First-principles data

PBEsol run on K2HfRuO6 [Fm-3m] (remark: doubtful) finished: energy of formation = -2.06 eV/atom
SCAN run on Pb₂HgS₃ [No. 139] finished: density of states within about 0.2 eV of the Fermi level = 0.088 states/eV per atom
PET-OMat-S (machine-learned potential) run on Hf4NbSe5Te5 [P3m1] (remark: doubtful: it includes the strain energy of another functional's geometry) finished: energy of formation = -0.97 eV/atom
HSE06 run on Ni₂AgS₄ [No. 10], -0.8% isotropic strain within the (001) plane finished: density of states within about 0.4 eV of the Fermi level = 0.108 states/eV per atom
PBEsol run on BaTiO₃ [No. 221], at the lattice parameters of BaTaO₃ finished: bulk modulus = 126 GPa; vs measured: unstrained BaTiO3 (cubic perovskite, Pm-3m): bulk modulus = 200 GPa
PBEsol run on Fe [Fm-3m] (remark: doubtful) finished: elastic constant C12 = 220.4 GPa, largest spin moment on one atom = 0.416 μB, Poisson's ratio (Hill average) = 0.238; vs measured: Fe (Im-3m): Poisson's ratio = 0.286 (298 K, approximate); Fe (γ (fcc), Fm-3m): ordered moment = 0.7 μB (for Fe, approximate, metastable γ-Fe at low temperature)
PBEsol run on In7P3As3Sb [Imm2], +2.25% shear strain between [100] and [001] finished: computed band gap = 0.00 eV
v2-sregTM run on TiNbMo₃Al₃ [No. 25] finished: density of states within about 0.2 eV of the Fermi level = 0.664 states/eV per atom
HSE06 run on Mo₁₆AgAu [No. 12], -0.8% uniaxial deformation along [100] finished: computed band gap = 0.00 eV
r²SCAN+D3(BJ) run on C₂₈H₁₆S₂ [No. 14], P = 6 GPa finished: longest distance from S to its first shell of neighbours = 1.731 Å, change in volume = -18.60 %
PBEsol run on C₄H₁₂Cl₂CoN₂₀ [No. 104], P = 8 GPa finished: lowest optical phonon at the zone centre (negative if imaginary) = 76.19 cm⁻¹
AM05 run on Ba₆FeCoC₈ [No. 2] finished: computed band gap = 0.00 eV
PBEsol run on RuNi₅ [No. 38], +1.2% isotropic strain within the (010) plane finished: density of states within about 0.2 eV of the Fermi level = 1.761 states/eV per atom, spin polarisation near the Fermi level = -46.93 %, largest spin moment on one atom = 0.763 μB, energy relative to the unstrained cell = 3.730 meV/atom, mean in-plane stress, positive in tension = 4.540 GPa
r2SCAN run on Fe₅Co₃B₈ [No. 8] (remark: doubtful) finished: lattice constant a = 7.926 Å, lattice constant b = 5.914 Å, lattice constant c = 5.371 Å, density = 7.157 g/cm³, mean distance to the nearest neighbour = 1.953 Å, β of the conventional cell = 90.62 °
HSE06 run on Ba₂PtCuSb₂ [No. 187] finished: energy of formation = -0.99 eV/atom
PBEsol run on Fe₆NiPtN₂ [No. 123], P4/mmm-type order, 33% pairs of dissimilar atoms finished: volume = 10.6 Å³/atom
r2SCAN run on In₂MoO₆ [No. 121] finished: shear modulus (Hill average) = 49.53 GPa, Young's modulus (Hill average) = 134.1 GPa, elastic constant C11 = 189.8 GPa, elastic constant C12 = 145.7 GPa, elastic constant C13 = 113.5 GPa
SevenNet-0 (machine-learned potential) run on ZrTaCoNi3 [Cc] finished: transverse speed of sound in a polycrystal = 2.207 km/s, elastic Debye temperature = 312.7 K
LDA+SOC run on L10-ordered PdFe (remark: not the ground state) finished: net moment = 0.00 μB/atom; vs measured: PdFe (disordered fcc, Fm-3m): saturation moment per atom = 1.5 μB (298 K, atomically disordered)
rVV10 run on C₄H₉N₅ [No. 15], -1.5% isotropic strain within the (001) plane finished: volume = 8.4 Å³/atom; vs measured: unstrained C4H9N5 (C2/c): volume = 8.69 Å³/atom (150 K, diffraction)
HSE06 run on Hg2MgSTe2 [I-4m2] finished: computed smallest direct gap = 0.977 eV
r2SCAN run on Co7Ni3 [C2/m] finished: mean distance from the Co site to its 12 nearest neighbours = 2.471 Å
M06-SX run on MgAg₂ZrSe₄ [No. 82], +3.6% (001) biaxial strain, out-of-plane dimension fixed finished: computed band gap = 2.85 eV
r2SCAN run on Co₄Pt₅Cu [No. 123], +3% isotropic strain within the (001) plane finished: computed band gap = 0.00 eV